DFT results

Ni$_{6}$Ga$_{4}$AlIn (space group I4/mmm, tetragonal); r²SCAN+rVV10; volume: 12.3 Å^3/atom
Ta$_{3}$Ir$_{2}$NiZnAl$_{2}$ (space group Amm2, orthorhombic); DFT (LDA); volume: 14.5 Å^3/atom
IBrCl$_{2}$ (space group P$\bar{1}$, triclinic); HSE06+D3; volume: 35.3 Å^3/atom
Y2PtCu (space group P4/mmm); DFT-PBEsol; volume: 20.3 Å^3/atom
Pt$_{3}$Se$_{4}$TeS (space group Cm, monoclinic); r²SCAN+rVV10+SOC; volume: 21.6 Å^3/atom
kotulskite (PdTe), uniaxial [1$\bar{1}$00] strain of +1.2%; PET-OMat-S (machine-learned potential); volume: 22.1 Å^3/atom; vs measured: unstrained PdTe (P63/mmc): volume 21.17 Å³/atom (diffraction)
Hg2ZnSeTe2 (space group Imm2); CAM-B3LYP; volume: 31.1 Å^3/atom
Ca$_{2}$TiPbO$_{6}$ (space group Fm$\bar{3}$m, cubic); DFT-PBEsol; volume: 12.9 Å^3/atom